Calculated properties

r2SCAN+rVV10 predicts that hexagonal MoB₂Te₄ (No. 187) has a volume of 22.8 Å^3/atom.
r²SCAN gives cubic Hf₃Te (No. 223) a theoretical density of 12.90 g/cm3, a ΔE vs. competing phases of 244 meV per atom, an E_coh of 5.53 eV per atom and a density of states at the Fermi level of 1.09 per eV per atom.
r²SCAN gives LiAlGe2Si5As2 (P3m1) a shear modulus of elasticity of 35 GPa and a modulus of elasticity of 88 GPa.
GGA-PBEsol predicts that the tetragonal Tc₅Si₃ (100) surface (No. 140) has a specific surface energy of 2.47 J/m2.
r2SCAN+U predicts that rhombohedral MoBO₃ (No. 167) (temperature: 300, grain: 20) (remark: without scattering by spins) has a r2SCAN+U Boltzmann-transport lattice thermal conductivity κ_l along the highest-κ direction at room temperature of 39.17 W/(m K), an average lattice thermal conductivity of the isotopically pure crystal at room temperature (BTE, r2SCAN+U) of 40.66 W/(m K), a κ_L along a at room temperature (BTE, r2SCAN+U) of 39.17 W/(m K), a lattice thermal conductivity along the b axis at room temperature (BTE, r2SCAN+U) of 39.17 W/(m K) and a c-axis lattice thermal conductivity at room temperature from the Boltzmann transport equation with r2SCAN+U of 34.44 W/(m K).
r2SCAN+rVV10 gives monoclinic La₂Be₃B₆O₁₅ (No. 9) a theoretical density of 4.64 g/cm3, a ΔE vs. competing phases of 14 meV per atom and an E_coh of 6.89 eV per atom.
r2SCAN+rVV10 gives trigonal SnSeS (No. 164) a magnetic moment of 0.00 μ_B/atom.
r2SCAN+rVV10 gives wurtzstannite AZTS an a-axis lattice thermal conductivity at room temperature (r2SCAN, phonon BTE) of 1.87 W/(m K), a lattice thermal conductivity along the b axis at room temperature (BTE, r2SCAN) of 0.88 W/(m K), a κ_L,c(300 K) from DFT (r2SCAN) + phonon BTE of 1.13 W/(m K), a phonon MFP at 50% of cumulative κ_L at room temperature from the Boltzmann transport equation with r2SCAN of 14.9 nm, an isotopically pure average lattice thermal conductivity at room temperature (r2SCAN, BTE) of 1.31 W/(m K) and a four-phonon contribution to the total scattering rate of heat-carrying phonons at room temperature (dispersion-corrected r2SCAN) of 31 %.
time-dependent r2SCAN predicts that chalcopyrite BeCN₂ has a TDDFT principal electron energy-loss peak position of 31.1 eV.
HSE06+D3 predicts that orthorhombic BiSbS₃ (No. 62) has a volume of 23.3 Å^3/atom.
r²SCAN predicts that tetragonal Ta₂GeSiAs₂ (No. 115) has a shear modulus of elasticity of 109 GPa and a modulus of elasticity of 267 GPa.
Boltzmann equation in r2SCAN predicts that half-Heusler TaFeSb (temperature: 300) has a lattice thermal conductivity (κ_xx + κ_yy + κ_zz)/3 at room temperature (r2SCAN, BTE) of 31.02 W/(m K), a smallest principal value of the lattice thermal conductivity tensor at room temperature from the Boltzmann transport equation with r²SCAN of 31.02 W/(m K), a r2SCAN Boltzmann-transport lattice thermal conductivity anisotropy (highest/lowest direction) at room temperature of 1.00, an average phonon linewidth-to-frequency ratio at room temperature from the Boltzmann transport equation with r2SCAN of 0.40 % and a wave-like tunneling fraction of the lattice thermal conductivity at room temperature from the Boltzmann transport equation with r2SCAN of 0.00 %. Experiment gives TaFeSb (F-43m) a thermal conductivity of 8.8 W/(m K) (polycrystal, 295 K, laser flash).
at 0 K, r2SCAN predicts that trigonal ZnTiN₂ (zinc titanium nitride) (No. 156) has a largest linear electro-optic coefficient at constant strain of 30.55 pm/V, a max. n³r^S/ε (ε parallel to the field) of 7.64 pm/V and a n³r^S in the optimum orientation of 994.2 pm/V.
B3LYP predicts that tetragonal Ti₉Sn₄O₂₆ (No. 136) has a computed minimum direct energy gap of 3.73 eV, a computed band-gap energy (incl. SOC) of 3.73 eV, a theoretical density of 5.07 g/cm3 and a ΔE vs. competing phases of 46 meV per atom.
r2SCAN, with independent particles predicts that Ta3N (Immm) has a thin-film extinction coefficient (k) at λ = 248 nm of 2.34 and an index of refraction of the film at 248 nm of 2.08.
r²SCAN gives the hexagonal CaBeSi (101̄2) surface (No. 194) a vacuum work function of 3.65 eV.
HSE predicts that tetragonal PbMoO₄ (lead molybdenum oxide) (No. 141) has a volume of 17.3 Å^3/atom. In experiments on PbMoO4 (I41/a), the volume is 14.90 Å³/atom (diffraction).
r²SCAN gives tetragonal CsK₈Br (No. 139) an e-ph-limited resistivity at room temperature, minimised over current direction of 6.59 μΩ·cm.
r²SCAN predicts that Mg2B2O5 (P-1) has a shear modulus of elasticity of 66 GPa and a modulus of elasticity of 170 GPa. In the lab, Mg2B2O5 (phase not stated) shows a Young's modulus of 264.6 GPa (single crystal, whiskers, presumably along whisker axis).
HSEsol predicts that AgNiCoO4 (P2/m) has an E_f of -0.90 eV per atom.
r²SCAN predicts that the cubic ZnAl₃ (111) surface (No. 221) has a vacuum work function of 4.00 eV.
r2SCAN+rVV10 gives monoclinic PbSe₃ (No. 11) a magnetic moment of 0.00 μ_B/atom.
r2SCAN+rVV10 predicts that tetragonal Rb₂TlBaBi₄O₁₂ (No. 123) has a volume of 15.3 Å^3/atom.
r2SCAN+rVV10 gives the (010) surface of GeSb3O6 (P21) (remark: perhaps lowered by a distortion) a specific surface energy of 0.33 J/m2.
r²SCAN predicts that SrNiO2 (Cmcm) has an E_f of -2.04 eV per atom.
r²SCAN gives rhombohedral CoAlO₃ (No. 161) a theoretical density of 5.24 g/cm3, a ΔE vs. competing phases of 12 meV per atom and an E_coh of 5.67 eV per atom.
HSE predicts that orthorhombic Bi₂Te₃ (dibismuth tritelluride) (No. 70) has a computed minimum direct energy gap of 0.59 eV, a theoretical density of 7.05 g/cm3 and a ΔE vs. competing phases of 22 meV per atom. As measured, Bi2Te3 (R-3m) has a smallest direct gap of 0.18 eV. As measured, Bi2Te3 (tellurobismuthite, R-3m) has a density of 7.815 g/cm³.
DD-r2SCANH gives wurtzite magnesium monosulfide a bandgap difference (lowest direct − fundamental, DD-r2SCANH) of 0.00 eV.
HSE06+D3 predicts that hexagonal WSe₂ (tungsten(IV) selenide) (No. 194) has an E_f of -0.64 eV per atom. In the lab, it shows a formation enthalpy of -190.2 kJ/mol, or -0.6571 eV/atom (298.15 K, third-law evaluation of vapour pressures at 1173-1423 K, uncertainty 10 kJ/mol, Knudsen effusion).
phonons alone in PBEsol, at 300 K gives Zr₂CBr₂ MXene a 300 K mean free path of conduction electrons of 16.3 nm.
r²SCAN gives rhombohedral Na₄BeN₂ (No. 166) a magnetic moment of 0.00 μ_B/atom.
r2SCAN+rVV10 gives orthorhombic ordered In₀.₅Al₀.₅Sb (No. 33) a volume of 31.7 Å^3/atom.